monoclinic At1 La2 N1 O1 [C2/m, monoclinic]; HSE06 hybrid DFT; calculated band-gap energy: 2.98 eV
monoclinic Bi1 Lu1 O3 [C2/c, monoclinic]; GW (G0W0@r²SCAN); calculated band-gap energy: 4.60 eV
triclinic C₁₅H₁₃KN₂OS₂ [P1̄, triclinic]; HSE06 hybrid DFT; calculated band-gap energy: 3.01 eV
hexagonal europium hydroxide (Eu(OH)₃) [P6₃/m, hexagonal]; r2SCAN meta-GGA; calculated band-gap energy: 0.44 eV
HgAu2F8 [P4/mcc]; HSE06 hybrid DFT; calculated band-gap energy: 3.63 eV
Pd2AuSn4 [R-3m]; r2SCAN meta-GGA; calculated band-gap energy: 0.00 eV
hexagonal Al1 N1 Ta1 Ti1 [P6̄m2, hexagonal]; r2SCAN meta-GGA; calculated band-gap energy: 0.00 eV
hexagonal ytterbium manganite (YbMnO₃) [P6₃cm, hexagonal]; HSE06 hybrid DFT; calculated band-gap energy: 2.61 eV; vs lab value: optical gap = 1.35 eV (powder, absorption edge)
monoclinic Mn₅(SO₃)₂(SO₄)(OH)₄·2H₂O [P2₁/m, monoclinic]; HSE06 hybrid DFT; calculated band-gap energy: 4.80 eV
orthorhombic Pd3 Pt4 [Immm, orthorhombic]; r2SCAN meta-GGA; calculated band-gap energy: 0.00 eV
Zn(BF4)2 [C2/c]; HSE06 hybrid DFT; calculated band-gap energy: 8.88 eV
Ba2TcF8 [C2/m]; HSE06 hybrid DFT; calculated band-gap energy: 4.30 eV
monoclinic Ca1 Ge6 Na2 O14 [C2, monoclinic]; HSE06 hybrid DFT; calculated band-gap energy: 4.77 eV
IrH2Br6 [C2/c]; HSE06 hybrid DFT; calculated band-gap energy: 0.96 eV
RbGdTe2 [R-3m]; HSE06 hybrid DFT; calculated band-gap energy: 1.98 eV
triclinic MnMoO₃(SeO₃)·H₂O [P1̄, triclinic]; r²SCAN+U; calculated band-gap energy: 1.72 eV
monoclinic Ca1 O9 W3 [P2₁/m, monoclinic]; HSE06 hybrid DFT; calculated band-gap energy: 0.00 eV
ScPtAs [P-62m]; HSE06 hybrid DFT; calculated band-gap energy: 0.00 eV
rhombohedral manganese diselenide (MnSe₂) [R3̄m, rhombohedral]; r²SCAN+rVV10; calculated band-gap energy: 0.00 eV
CuNiGaF6 [P-31c]; HSE06 hybrid DFT; calculated band-gap energy: 2.32 eV
orthorhombic O3 Pt1 Sr2 [Immm, orthorhombic]; HSE06 hybrid DFT; calculated band-gap energy: 2.06 eV
LaYTe2 [R3m]; r²SCAN+rVV10; calculated band-gap energy: 0.00 eV
BaGaIrO6 [P312]; HSE06 hybrid DFT; calculated band-gap energy: 1.52 eV
monoclinic As1 P2 Sc6 Te3 [C2/m, monoclinic]; r2SCAN meta-GGA; calculated band-gap energy: 0.00 eV
orthorhombic B4 Gd1 Mn1 [Pbam, orthorhombic]; r2SCAN meta-GGA; calculated band-gap energy: 0.00 eV
CoRhSe4 [P21/c]; HSE06 hybrid DFT; calculated band-gap energy: 0.00 eV
tetragonal Hf1 Mg1 Pd2 Sb2 [I4̄2d, tetragonal]; HSE06 hybrid DFT; calculated band-gap energy: 0.44 eV
monoclinic Cs1 K2 O5 Rb1 Sb2 [Cm, monoclinic]; HSE06 hybrid DFT; calculated band-gap energy: 3.95 eV
cubic Ag1 Ba1 Sb1 Sr1 [F4̄3m, cubic]; r²SCAN+rVV10; calculated band-gap energy: 0.34 eV
orthorhombic Ag1 Ba1 S1 Sc1 Se2 [Cmcm, orthorhombic]; HSE06 hybrid DFT; calculated band-gap energy: 1.85 eV
monoclinic ordered FeTe₀.₅S₁.₅ [Pm, monoclinic]; HSE06 hybrid DFT; calculated band-gap energy: 0.00 eV
triclinic Fe1 O6 W1 Zn2 [P1, triclinic]; HSE06 hybrid DFT; calculated band-gap energy: 2.06 eV